PET-OMat-S (machine-learned potential) run on Pd5In3 (Pbam), +1% biaxial strain in the (010) plane finished: cell volume per atom = 17.4 Å³/atom [observed: unstrained Pd5In3 (Pbam): volume = 16.35 Å³/atom (diffraction)]
Stillinger-Weber (force field) run on CdZn5S3Se3 (Cm) finished: cell volume per atom = 22.2 Å³/atom
PET-OMAD-S (machine-learned potential) run on YNb3C3 (yttrium niobium carbide) (P-6m2, hexagonal), -3% biaxial strain in the (0001) plane (remark: doubtful: it relaxed to a cell whose proportions differ from the given one's by over 8%) finished: cell volume per atom = 15.6 Å³/atom
DFT (PBE) run on Pb2AlNbO6 (lead aluminum niobium oxide) (P4/mmm, tetragonal), -1% biaxial strain in the (001) plane finished: cell volume per atom = 12.4 Å³/atom